DFT results

Task: estimate the PBE+D3 result for monoclinic CdBiO2Cl (P2_1/m) (uniaxially strained by +1% along [001]).
Answer: electron effective mass m* 0.67 mₑ

Q: What does rev-vdW-DF2 give for tetragonal CuSnO2 (P4mm) (+1% (001) biaxial strain, out-of-plane dimension fixed)?
A: The calculated band gap is 0.00 eV.

Task: estimate the PBE result for O3-NaScO2 (R-3m) (biaxial ε∥ = +3%, (0001) plane).
Answer: average volume per atom 12.5 Å³ per atom
Experiment gives unstrained NaScO2 (R-3m) a volume of 11.77 Å³/atom (diffraction).

Task: estimate the PET-OMat-S (machine-learned potential) result for trigonal ordered In0.5Al0.5N (P3m1) (+2% strain along [0001], no Poisson relaxation).
Answer: energy difference ΔE with respect to the unstrained lattice 5.149 meV/atom and longitudinal stress in uniaxial tension (+) or compression (−) 6.148 GPa

Task: estimate the PBEsol result for orthorhombic SnSi2Ge3 (Imm2) (biaxial ε∥ = +1.2%, (001) plane).
Answer: calculated band gap 0.15 eV

Task: estimate the PBE result for wurtzite ZnS (P63mc) (+1% biaxial strain in the (0001) plane).
Answer: energy difference ΔE with respect to the unstrained lattice 1.521 meV/atom and mean biaxial stress (tension positive) 1.384 GPa

Task: estimate the r2SCAN result for orthorhombic TaWSi4 (Cmmm) (uniaxially strained by -2.25% along [001]) (remark: without LO-TO splitting).
Answer: highest Γ-point phonon frequency 414 1/cm

Q: What does PBE give for antifluorite Na2Se (Fm-3m) (uniaxially strained by -2% along [001])?
A: The lowest optical phonon frequency at Γ (imaginary shown as negative) is 155.9 1/cm and the mean high-frequency relative permittivity is 3.906.

Task: estimate the PET-OMat-S (machine-learned potential) result for trigonal Al4N3P (P3m1).
Answer: lowest optical phonon frequency at Γ (imaginary shown as negative) 120.9 1/cm

Task: estimate the rVV10 result for tetragonal ZnO (P4/mmm) (biaxial ε∥ = +1.2%, (001) plane).
Answer: out-of-plane strain normal to (001) 0.159 %

Q: What does rev-vdW-DF2 give for rhombohedral CdGeS3 (R3m) (remark: doubtful: it relaxed to a cell whose proportions differ from the given one's by over 8%)?
A: The DOS within ~0.2 eV of EF is 0.472 states/eV per atom.

Task: estimate the PBEsol result for Ga3PAs2 (Pmm2) (+3% biaxial strain in the (100) plane).
Answer: unit-cell edge length a 3.898 Å, lattice constant b 12.21 Å, length of lattice vector c 5.737 Å, mass density 4.744 g/cc, mean nearest-neighbour distance 2.429 Å and shortest center-to-vertex distance in the P coordination polyhedron 2.399 Å

Q: What does PBEsol give for Mn2STe (P3m1) (on the lattice of Cd2STe)?
A: The magnetic moment per atom is 2.48 μB/atom.

Task: estimate the PBE+D3(BJ) result for Cd2STe (P3m1) (P3m1 order with 38% unlike pairs).
Answer: enthalpy of formation -0.45 eV atom⁻¹

Task: estimate the RPBE result for rhombohedral Mn2NiAgSb2 (R3m) (remark: doubtful: it includes the strain energy of another functional's geometry).
Answer: enthalpy of formation 0.01 eV atom⁻¹

Task: estimate the r2SCAN result for AgVS3 (R3c).
Answer: calculated band gap 0.17 eV

Task: estimate the HSE06@PBE result for KSn2Cl5 (I4/mcm).
Answer: calculated band gap 3.83 eV

Q: What does PBE give for Pr2Ni17Si9 (Fmmm)?
A: The unit-cell edge length a is 10.89 Å, the lattice constant b is 11.29 Å and the length of lattice vector c is 11.44 Å.

Q: What does r2SCAN+rVV10 give for rhombohedral Pb4Sb2S5Te2 (R-3m)?
A: The average volume per atom is 27.7 Å³ per atom.

Task: estimate the PBE result for cubic K2CuBiBr6 (Fm-3m) (4 GPa).
Answer: hole effective mass (harmonic mean over directions) 0.328 mₑ

Task: estimate the WC result for monoclinic Au2P3 (C2/m) (uniaxially strained by +1.5% along [001]).
Answer: calculated band gap 0.00 eV

Task: estimate the PBE result for hexagonal close-packed Ni (remark: doubtful: it includes the strain energy of another functional's geometry).
Answer: energy relative to bcc -73.65 meV/atom

Q: What does LDA give for triclinic HFeSe2 (P-1) (6 GPa)?
A: The DOS within ~0.4 eV of EF is 0.462 states/eV per atom.

Q: What does PBE+D3(BJ) give for monoclinic B2NP (Cm) (uniaxially strained by -1.2% along [001])?
A: The average volume per atom is 9.5 Å³ per atom.

Task: estimate the r2SCAN result for tetragonal SrPbHf2O6 (P4/mmm) (remark: doubtful).
Answer: electron effective mass m* 0.81 mₑ

Task: estimate the PBEsol result for monoclinic GaAlO3 (P2_1) (uniaxially strained by +1.5% along [100]).
Answer: electron effective mass m* 0.41 mₑ

Task: estimate the PBE result for tetragonal TiNiSi2 (P4/mmm) (remark: doubtful: it includes the strain energy of another functional's geometry).
Answer: enthalpy of formation -0.49 eV atom⁻¹

Q: What does PBEsol+D3(BJ) give for CuAl (P4/mmm) (remark: doubtful)?
A: The mean Fermi velocity ⟨vF⟩ is 8.524 10⁵ m/s.

Q: What does PBE give for rhombohedral In2Al2BN5 (R3m)?
A: The average volume per atom is 11.8 Å³ per atom.

Q: What does r2SCAN give for trigonal VSnSe4 (P-3m1)?
A: The magnetic moment per atom is 0.18 μB/atom.

Task: estimate the MEAM (force field) result for FeCoNi2 (Pmm2) (+1.6% biaxial strain in the (010) plane).
Answer: energy difference ΔE with respect to the unstrained lattice 5.054 meV/atom and mean biaxial stress (tension positive) 4.387 GPa

Q: What does PBE give for Cd2SnMgS4 (Pmm2)?
A: The mass density is 3.524 g/cc, the mean nearest-neighbour distance is 2.532 Å, the unit-cell edge length a is 4.147 Å, the lattice constant b is 9.382 Å, the length of lattice vector c is 6.009 Å and the average distance from the S site to its first coordination shell is 2.593 Å.